Computed values

Formula; Space group; System; Functional; Remark; Result; expt.
SnBiSbTe4; No. 160; -; rev-vdW-DF2; -; "a 4.404 Å; c-axis length 41.73 Å; density 6.822 g/cc; average nearest-neighbor distance ⟨d_NN⟩ 3.103 Å; mean spacing of neighbouring layers 13.91 Å"; -
SnSSe; No. 156; As atom occupying a Se lattice site (site 2 of 3), 1 in every 12 substituted; PBE+D3(BJ); -; "a 3.740 Å; c-axis length 17.96 Å; ⟨d⟩ from the doped site to its 3 NNs 2.728 Å; change in cell volume per atom -0.234 %"; -
body-centered cubic Au; -; -; PBEsol; -; a 3.262 Å; -
TiNbAlC; No. 187; N atom occupying a C lattice site, dopant: N, 12.5%; r2SCAN; -; "a 3.060 Å; c-axis length 13.88 Å; ⟨d⟩ from the doped site to its 6 NNs 2.139 Å; change in cell volume per atom -0.501 %"; -
L12 Co3Al; -; -; PBEsol; -; "a 3.530 Å; density 7.694 g/cc; average nearest-neighbor distance ⟨d_NN⟩ 2.496 Å; separation of the closest pair of atoms 2.496 Å"; -
Sc2InAlO6; No. 146; -; LDA; -; "a 5.163 Å; c-axis length 13.84 Å"; -
GeSiO4; No. 20; N atom occupying an O lattice site (site 1 of 2), 1 in every 16 substituted; PBE; -; "a 7.238 Å; b-axis length 7.209 Å; c-axis length 7.081 Å; ⟨d⟩ from the doped site to its 2 NNs 1.780 Å; change in cell volume per atom 0.642 %"; -
TaNbCN; No. 160; -; PBE; -; "a 3.153 Å; c-axis length 15.51 Å; density 11.19 g/cc; average nearest-neighbor distance ⟨d_NN⟩ 2.194 Å; separation of the closest pair of atoms 2.167 Å"; -
HfZrN2; No. 187; Se atom occupying a N lattice site, dopant: Se, 25%; PBEsol; -; "a 3.224 Å; c-axis length 5.936 Å; ⟨d⟩ from the doped site to its 6 NNs 2.740 Å; change in cell volume per atom 15.49 %"; -
Ga4Te2SeS; P3m1; -; PBE+D3(BJ); -; "a 3.897 Å; c-axis length 16.12 Å"; -
RuPtO4; No. 65; F atom occupying an O lattice site (next to 1 Pt and 2 Ru), 1 in every 16 substituted; PBEsol; -; "a 6.355 Å; b-axis length 6.421 Å; c-axis length 3.150 Å; ⟨d⟩ from the doped site to its 3 NNs 2.086 Å; change in cell volume per atom 1.238 %"; -
cristobalite-type BPO4; I-4; -; r2SCAN; -; "a 4.351 Å; c-axis length 6.659 Å"; a = 4.345, c = 6.641 Å (powder, 295 K, X-ray diffraction)
TiCrC2; R-3m; -; PBE; doubtful; "a 2.958 Å; c-axis length 14.56 Å; density 5.593 g/cc; average nearest-neighbor distance ⟨d_NN⟩ 2.078 Å; separation of the closest pair of atoms 2.059 Å"; -
Pt3Se4Te2; No. 156; S atom occupying a Se lattice site (site 1 of 4), 1 in every 16 substituted; PBE+D3(BJ); -; "a 3.867 Å; c-axis length 14.55 Å; ⟨d⟩ from the doped site to its 3 NNs 2.457 Å; change in cell volume per atom -0.584 %"; -
Te; No. 221; -; PBEsol; -; "a 3.150 Å; density 6.778 g/cc; average nearest-neighbor distance ⟨d_NN⟩ 3.150 Å; mean separation ⟨d⟩ between tellurium and its 6 closest neighbors 3.150 Å"; Te (hexagonal-rhombohedral, P3121): density 6.24 g/cm³ (293 K)
CdHgS2; No. 8; -; LDA; -; "a 21.30 Å; b-axis length 4.111 Å; c-axis length 6.700 Å; ∠(a, c) of the conventional cell 90.01 degrees"; -